First-principles data

1. LiAl3N2O2F12 (#166): r²SCAN+rVV10 volume 11.6 Å³ per atom
2. chalcopyrite BeGeN2, temperature: 300: r²SCAN+rVV10 lattice thermal conductivity in its best direction at 300 K by the Boltzmann equation in r2SCAN 92.16 W/(m K), mean lattice thermal conductivity with one isotope of each element at 300 K by the Boltzmann equation in r2SCAN 100.18 W/(m K), share of the heat-carrying phonons' scattering that is by four-phonon collisions at 300 K by the Boltzmann equation in r2SCAN 1.0 %, free path beyond which half of the heat is carried at 300 K by the Boltzmann equation in r2SCAN 274.4 nm, lattice thermal conductivity along a at 300 K by the Boltzmann equation in r2SCAN 77.25 W/(m K), lattice thermal conductivity along b at 300 K by the Boltzmann equation in r2SCAN 77.25 W/(m K)
3. Ca2LuTaN4 (#13): HSE06 magnetic moment 0.00 μB per atom
4. TiNbB4 (P6/mmm): r²SCAN phonon-limited resistivity at 300 K 5.9 μΩ cm
5. Mg3H4O (#166), (0001) slab: r²SCAN+rVV10 surface energy 0.11 J/m²
6. BiSe2 (C2/m): r²SCAN+rVV10 density 7.30 g/cm³, energy above competing phases 15 meV/atom, cohesive energy 3.00 eV/atom
7. MgTi5O8 (F-43m): r²SCAN volume 10.9 Å³ per atom
8. Zn2Ni2PdPtO8 (#17): r²SCAN+U bulk modulus 184 GPa
9. Nb19Ge5 (#47), (100) slab: r²SCAN surface energy 2.21 J/m²
10. MgSi10N14 (#11), temperature: 300: r²SCAN mean lattice thermal conductivity with one isotope of each element at 300 K by the Boltzmann equation in r2SCAN 63.65 W/(m K), share of the heat-carrying phonons' scattering that is by four-phonon collisions at 300 K by the Boltzmann equation in r2SCAN 3.9 %, free path beyond which half of the heat is carried at 300 K by the Boltzmann equation in r2SCAN 123.9 nm
11. Co3BeSi4 (#166): PBEsol volume 11.5 Å³ per atom
12. LaBiHf2O7 (#152): HSE06 calculated least direct gap 4.93 eV
13. CdIn3AsSe4 (#1): r²SCAN, of the electrons alone, at long wavelengths birefringence 0.036, refractive index 2.744
14. PdPt3Se4 (#84): r²SCAN formation energy -0.38 eV per atom
15. TiO2 (#5): r²SCAN shear modulus 49.8 GPa, Young's modulus 132 GPa; vs experimental value: TiO2 (P42/mnm): shear modulus = 111.6 GPa (Hill average of measured elastic constants); TiO2 (phase not stated): Young's modulus = 276 GPa
16. CsRbBiSb (P212121): r²SCAN+rVV10 density 5.03 g/cm³, energy above competing phases 13 meV/atom, cohesive energy 2.28 eV/atom
17. Li2In3Sn3 (#44), (010) slab: r²SCAN (remark: perhaps lowered by a distortion) surface energy 0.64 J/m²
18. TiP2O7 (#100): r²SCAN+rVV10 magnetic moment 0.00 μB per atom
19. layered perovskite La2Ti2O7 (#4): PBEsol volume 12.5 Å³ per atom; vs experimental value: volume = 12.65 Å³/atom (diffraction)
20. Ca3ZnAl6O13 (#160): r²SCAN magnetic moment 0.00 μB per atom
21. Ac4Cd3In5 (#156): PBEsol bulk modulus 53 GPa
22. Cu2Ti5Nb4O21 (#5): HSE06, of the electrons alone, at long wavelengths refractive index 2.206, birefringence 0.145
23. Mg2TeSe (P63/mmc): DD-RSH-CAM with spin-orbit coupling calculated excess of the least direct gap over the band gap by DD-RSH-CAM 0.72 eV
24. HfO(SeO3) (#62): r²SCAN+D4 energy above competing phases 14 meV/atom